Computed values

Within DFT (PBE), aluminum arsenide (space group Cmcm, no. 63) (remark: doubtful) is found to have a V/N of 18.8 Å^3/atom. In experiments on AlAs (F-43m), the volume is 22.67 Å³/atom (diffraction). Within PET-OMat-S (machine-learned potential), Cd3BiPAs2 (space group P-6m2, no. 187) is found to have a V/N of 31.3 Å^3/atom. CdCl2-type nickel(II) chloride (space group R-3m, no. 166) (+2% biaxial strain parallel to (0001)) was studied in rev-vdW-DF2, where its V/N equals 19.9 Å^3/atom. When unstrained NiCl2 (R-3m) is measured, the volume is 20.31 Å³/atom (diffraction). In4Ga2As3Sb3 (space group C2, no. 5) was studied in DFT (PBEsol), where its V/N equals 29.2 Å^3/atom. Within PET-OMAD-S (machine-learned potential), TiGeSi2O8 (space group P3m1, no. 156) is found to have a V/N of 19.6 Å^3/atom. B1 sodium iodide (+1% biaxial strain parallel to (111)) was studied in PET-OMAD-S+D3(BJ) (machine-learned potential), where its V/N equals 30.8 Å^3/atom. As measured, unstrained NaI (Fm-3m) has a volume of 33.90 Å³/atom (diffraction). PbGa4 (space group P4/nbm, no. 125) was studied in MACE-MPA-0 (machine-learned potential), where its V/N equals 22.8 Å^3/atom. Within MACE-MPA-0 (machine-learned potential), ordered BaHg0.5Zn0.5O2 (space group P2, no. 3) is found to have a V/N of 19.3 Å^3/atom. Within PET-OMat-S (machine-learned potential), ordered In0.5Al0.5N (space group P3m1, no. 156) is found to have a V/N of 13.3 Å^3/atom. FePt2Ni (space group P4/mmm, no. 123) (P = 3 GPa) was studied in DFT (PBE), where its V/N equals 13.6 Å^3/atom. Within PET-OMat-S (machine-learned potential), ordered CoGe0.5Si0.5 (space group P2_1, no. 4) is found to have a V/N of 11.7 Å^3/atom. Within PET-OMat-S+D3(BJ) (machine-learned potential), ordered W0.5Mo0.5SSe (space group P3m1, no. 156) is found to have a V/N of 18.6 Å^3/atom. ordered Ga0.5Al1.5O3 (space group R-3, no. 148) (+2% biaxial strain parallel to (0001)) was studied in DFT-LDA, where its V/N equals 9.4 Å^3/atom. Within DFT (PBEsol), TiB12C2 (space group R-3m, no. 166) is found to have a V/N of 7.6 Å^3/atom. Within DFT (PBEsol), AgCuPdSn (space group F-43m) is found to have a V/N of 15.9 Å^3/atom. Within GFN1-xTB (tight binding), Si3Ge2Sn (space group P3m1) is found to have a V/N of 24.1 Å^3/atom. Within DFT-LDA, Al2AsSb (space group R3m) is found to have a V/N of 25.5 Å^3/atom. Within PET-MAD-S 1.6 (machine-learned potential), ordered Ga0.5Al0.5N (space group Pm, no. 6) (-2.4% biaxial strain parallel to (010)) is found to have a V/N of 10.6 Å^3/atom. V3Zn3B (space group Fd-3m, no. 227) was studied in DFT (PBE), where its V/N equals 13.0 Å^3/atom. D022 TaPd3 (space group I4/mmm, no. 139) was studied in optB88-vdW, where its V/N equals 15.5 Å^3/atom. In the lab, it shows a volume of 15.01 Å³/atom (diffraction). GaAlO3 (space group R3c, no. 161) was studied in SevenNet-0 (machine-learned potential), where its V/N equals 9.4 Å^3/atom. ordered Hg0.2Zn0.8Se0.8Te0.2 (space group Imm2, no. 44) (-1.2% biaxial strain parallel to (001)) was studied in DFT (PBE), where its V/N equals 25.8 Å^3/atom. Sn4Si4C5Ge3 (space group P3m1, no. 156) (P = 3 GPa) was studied in DFT-LDA, where its V/N equals 15.9 Å^3/atom. Within DFT-LDA, ordered AlSe0.5S0.5 (space group P-6m2, no. 187) is found to have a V/N of 22.4 Å^3/atom. TiTa (space group Pm-3m, no. 221) was studied in EAM (force field), where its V/N equals 17.8 Å^3/atom. Within SevenNet-0 (machine-learned potential), MnFeCr4S8 (space group F-43m) (-3% uniaxial strain along [110]) (remark: not the ground state) is found to have a V/N of 17.6 Å^3/atom. TiTa2NbO8 (space group Immm, no. 71) (P = 4 GPa) was studied in DFT (PBEsol), where its V/N equals 11.2 Å^3/atom. Within SevenNet-l3i5 (machine-learned potential), corundum-type titanium sesquioxide is found to have a V/N of 10.6 Å^3/atom. In experiments on it, the volume is 10.44 Å³/atom (diffraction). Within rev-vdW-DF2, H2SeO4 (space group P212121) is found to have a V/N of 11.3 Å^3/atom. In experiments on H2SeO4 (P212121), the volume is 11.54 Å³/atom (diffraction). Ga3N2P (space group P6_3mc, no. 186) (P = 3 GPa) was studied in DFT (PBEsol), where its V/N equals 13.7 Å^3/atom. Within DFT (PBEsol), tantala (space group Pmmn, no. 59) (-2% biaxial strain parallel to (100)) is found to have a V/N of 13.5 Å^3/atom. As measured, unstrained Ta2O5 (Pmmm) has a volume of 12.73 Å³/atom (diffraction). H2NiO2 (space group P-3m1) was studied in DFT-LDA, where its V/N equals 6.8 Å^3/atom. Experimentally, it has a volume of 7.80 Å³/atom (293 K, diffraction).